Computed values

| Formula | Symmetry | lab value | Method | Volume [Å³ per atom] |
|---|---|---|---|---|
| ReOF$_4$ | C2/c | volume = 14.83 Å³/atom (diffraction) | BEEF-vdW | 15.7 |
| MnMoSe$_4$ | C2/m | - | rev-vdW-DF2 | 20.2 |